Al$_{2}$H$_{3}$O$_{7}$P [C2/m, No. 12] | derived from diffusion Monte Carlo on cohesion (with LDA's fixed nodes) and from the RPA on formation and cohesion (on r2SCAN's orbitals) | cohesive-energy deficit in the random-phase approximation (RPA) 0.27 eV per atom
cubic perovskite BaMoO3 [Pm-3m], (110) surface | r2SCAN | E$_{vac}$ − E$_{F}$ 3.72 eV
strontianite (SrCO3) [Pnma], (100) surface | r2SCAN | surface formation energy 0.59 J m⁻²
Au$_{2}$BaCd$_{5}$ [Immm, No. 71], (100) surface plane | r2SCAN | E$_{vac}$ − E$_{F}$ 3.55 eV
AsNiV [Pnma, No. 62] | r2SCAN | ΔH$_{f}$ -0.50 eV per atom
Co$_{2}$Mn$_{5}$ [C2/m, No. 12] | r2SCAN | average volume per atom 12.7 Å3/atom
S$_{3}$Tl$_{2}$ [Cmc2$_{1}$, No. 36], (010) surface plane | r2SCAN+rVV10 | IP 4.23 eV
C$_{4}$Ta$_{3}$Y [Cmmm, No. 65] | r2SCAN | average volume per atom 12.0 Å3/atom
cubic F$_{6}$MnZr [Fm$\bar{3}$m, No. 225] | PET-OMat corrected by r2SCAN, by classical dynamics | average linear CTE (300–800 K) -3.8 ppm/°C
B$_{6}$C$_{3}$Th$_{2}$Y [P6/mmm, No. 191], (10$\bar{1}$1) surface plane | r2SCAN | E$_{vac}$ − E$_{F}$ 3.18 eV
ordered MgTe$_{0.5}$Se$_{0.5}$ [R3m, No. 160] | r2SCAN+rVV10 | compression modulus 43 GPa
post-perovskite CaIrO$_{3}$ | r2SCAN (remark: the magnetic order is undecided) | largest site-resolved magnetic moment 0.45 μ_B | μ_0M_s 0.21 T | Fermi-level spin polarization magnitude 95 % | ferromagnetic stabilization energy relative to the lowest competing magnetic order -2 meV per magnetic atom; vs lab value: saturation moment per atom = 0.008 μB (polycrystal, 5 K, SQUID magnetometry)
BaSm$_{2}$Te$_{4}$ [Pnma, No. 62] | r2SCAN+rVV10 | average volume per atom 36.5 Å3/atom; vs lab value: volume = 36.07 Å³/atom (diffraction)
Mg2SeS [P-4m2] | r2SCAN+rVV10 | net spin moment 0.00 μ_B/atom
β′-AuZn | r2SCAN | net spin moment 0.00 μ_B/atom
AsOsP [P2/m, No. 10] | r2SCAN | shear modulus G 150 GPa | Young's modulus 359 GPa
Al$_{3}$Fe$_{7}$ [C2/m, No. 12] | r2SCAN | shear modulus G 59 GPa | Young's modulus 157 GPa
Nd$_{2}$OsSi$_{2}$ [C2/m, No. 12] | r2SCAN+rVV10 | average volume per atom 21.4 Å3/atom
As$_{4}$BeCdGe$_{2}$ [I$\bar{4}$, No. 82], start: r²SCAN | G₀W₀@r2SCAN | G0W0-corrected r2SCAN minimum direct band gap 1.17 eV | r2SCAN-based G0W0 direct–fundamental gap difference 0.05 eV
ThMn2Ge2 [I4/mmm] | r2SCAN | shear modulus G 64 GPa | Young's modulus 158 GPa
V2SiO5 [Fddd] | r2SCAN+U | volumetric mass density 3.88 g/cm³ | energy relative to the most stable decomposition products -11 meV/atom
LiMgO$_{4}$P [Pnma, No. 62] | r2SCAN | average volume per atom 10.0 Å3/atom; vs lab value: volume = 10.05 Å³/atom (diffraction)
O$_{6}$Sr$_{2}$TeZn [C2/m, No. 12] | r2SCAN | ΔH$_{f}$ -2.23 eV per atom
NdNiC₂ [Amm2] | r2SCAN (remark: 4f moments left out) | net spin moment 0.00 μ_B/atom